## BaPt2BAs (space group I4mm)
r2SCAN-L results
volume: 20.4 Å³ per atom

## MgHfSiO5 (space group C2/c)
r2SCAN+D3(BJ)-ATM results
remark: doubtful: it includes the strain energy of another functional's geometry
formation energy: -3.28 eV per atom

## Sc4As3Te (space group Cmmm)
HSE06 hybrid DFT results
remark: doubtful: it includes the strain energy of another functional's geometry
formation energy: -1.55 eV per atom

## Zr3S4Te2 (space group P-3m1)
vdW-DF-cx results
calculated band gap: 0.00 eV

## RbO2Cl (space group Cmcm), -1% biaxial strain in the (001) plane
r2SCAN meta-GGA results
volume: 19.8 Å³ per atom

## Pb3Si4Ge7 (space group R3m)
r2SCAN meta-GGA results
density of states within about 0.4 eV of the Fermi level: 0.139 states/eV per atom

## MgBeO2 (space group Cm)
PET-OMAD-S (machine-learned potential) results
transverse speed of sound in a polycrystal: 3.903 km/s
elastic Debye temperature: 622.9 K

## Ca6Te2S3Se (space group C2)
r2SCAN meta-GGA results
static dielectric constant: 12.9

## Mo2AlC (space group P63/mmc), in the Ta2AlC lattice
HSE06 hybrid DFT results
lowest optical phonon at the zone centre (negative if imaginary): 64.55 cm⁻¹

## CuGa7 (space group Fm-3m), in the AgGa7 lattice
DFT (PBEsol) results
lowest optical phonon at the zone centre (negative if imaginary): -35.75 cm⁻¹

## stannite Cu2HgGeS4 (space group I-42m)
HSE06 hybrid DFT results
calculated smallest direct gap: 1.124 eV
experimental value: Cu2HgGeS4 (high-temperature orthorhombic, Pmn21): band gap = 1.6 eV

## BaMg2As2O8 (space group R-3), at 6 GPa
DD-r2SCANH results
calculated band gap: 7.63 eV

## Mg2Pt6B (space group Fm-3m)
BEEF-vdW results
lowest optical phonon at the zone centre (negative if imaginary): 46.87 cm⁻¹

## Li2MgSnSe4 (space group P2/m)
HSE06 hybrid DFT results
volume: 20.8 Å³ per atom

## AuGaTe2 (space group P1), -1% (001) biaxial strain
TASK results
calculated smallest direct gap: 1.291 eV

## Sc3Ni2Zn (space group P4/mmm)
BLYP results
volume: 17.1 Å³ per atom

## SrSn2 (space group Pnma)
PET-OMAD-S (machine-learned potential) results
elastic Debye temperature: 155.3 K

## zinc titanium nitride (space group P3m1)
r2SCAN meta-GGA results
volume: 10.6 Å³ per atom

## YCo2Si2 (space group I4/mmm), on the lattice of YAu2Si2
r2SCAN meta-GGA results
magnetic moment: 0.33 μB per atom

## SrFe2Sb2 (space group P-3m1)
MS-B86bl results
density of states within about 0.2 eV of the Fermi level: 0.639 states/eV per atom
spin polarisation near the Fermi level: -38.13 %
largest spin moment on one atom: 2.756 μB

## FeB-type TiSi (space group Pnma)
PBEsol+DMFT results
largest lasting moment of a d shell in the paramagnet: 0.075 μB
largest instantaneous moment of a d shell: 1.638 μB
mass enhancement of the quasiparticles: 1.138

## TaFeNiAl (space group F-43m)
mBEEF results
density of states within about 0.2 eV of the Fermi level: 0.232 states/eV per atom
mean Fermi velocity: 2.979 10⁵ m/s
spin polarisation near the Fermi level: 68.60 %
largest spin moment on one atom: 1.389 μB

## calcium metaantimonate (space group C2/m)
MACE-MPA-0 (machine-learned potential) results
volume: 14.5 Å³ per atom
experimental value: CaSb2O6 (P-31m): volume = 13.27 Å³/atom (294 K, diffraction)

## Cd2MgHg2ZnS6 (space group Cm), -2% biaxial strain in the (001) plane
MS1 results
calculated band gap: 1.20 eV

## GeBiTe3 (space group R-3), uniaxial strain ε = +4.5% along [1-100]
r2SCAN+D3(BJ) results
volume: 34.4 Å³ per atom

## TaMo (space group Cmmm)
DFT (PBEsol) results
bulk modulus: 245 GPa

## Au2InGaS4 (space group I-4)
DFT (PBEsol) results
lowest optical phonon at the zone centre (negative if imaginary): -25.47 cm⁻¹

## BeCdSn2As4 (space group I-4)
r2SCAN+rVV10+SOC results
formation energy: -0.20 eV per atom

## BeZn5SSe5 (space group Pm), at p = 1 GPa
MGGAC results
calculated band gap: 3.00 eV

## Au3Sn6BiSb2 (space group C2/m), uniaxial strain ε = -1.5% along [001]
optB86b-vdW results
density of states within about 0.4 eV of the Fermi level: 0.467 states/eV per atom

## Ni2CuIn (space group I4/mmm)
PET-OMat-S (machine-learned potential) results
formation energy: -0.08 eV per atom

## La6ZnCd3 (space group Amm2)
r2SCAN meta-GGA results
mean distance from Cd to its 8 nearest neighbours: 3.366 Å